Calculated properties

hybrid DFT (HSE06) run on alpha-SnSe (Pnma), Bi substituting for Sn, 1 in 16 finished: calculated widest gap near the Fermi level = 0.748 eV, calculated gap between filled and empty levels = 0.000 eV [measured: undoped SnSe (orthorhombic, Pnma): band gap 0.9 eV]
DFT (r2SCAN) run on Bi2S2Se (Immm), arsenic replacing selenium, with 20% arsenic (remark: doubtful: the cells may differ in a second way, such as a distortion that only some of them made, so their differences needn't come from the stated change) finished: calculated widest gap near the Fermi level = 0.621 eV, calculated gap between filled and empty levels = 0.621 eV
TM run on TiO2-II (Pbcn), indium replacing titanium, on 1 of 16 sublattice sites (remark: doubtful: the moment doesn't fit the electron count, so bands are partly filled on this k-mesh) finished: calculated widest gap near the Fermi level = 2.720 eV, calculated gap between filled and empty levels = 0.000 eV [measured: TiO2 (Pbcn): band gap 3.18 eV (powder, nanostructure, valence-loss EELS and UV-VIS diffuse reflectance)]
hybrid DFT (HSE06) run on Cd3Hg2Zn2S7 (Cm) finished: calculated widest gap near the Fermi level = 1.269 eV, calculated gap between filled and empty levels = 1.269 eV
hybrid DFT (HSE06) run on Al2SiS (I-42d) finished: calculated widest gap near the Fermi level = 1.785 eV, calculated gap between filled and empty levels = 1.785 eV
hybrid DFT (HSE06) run on SrCF (C2/m), nitrogen replacing carbon, on 1 of 8 sublattice sites finished: calculated widest gap near the Fermi level = 4.236 eV, calculated gap between filled and empty levels = 0.000 eV
hybrid DFT (HSE06) run on LaGaSe2 (Pmn21), neutral lanthanum monovacancy, 32-atom host supercell finished: calculated widest gap near the Fermi level = 1.060 eV, calculated gap between filled and empty levels = 0.000 eV
hybrid DFT (HSE06) run on Mg3HfTi2N6 (C2/m) finished: calculated widest gap near the Fermi level = 1.528 eV, calculated gap between filled and empty levels = 1.528 eV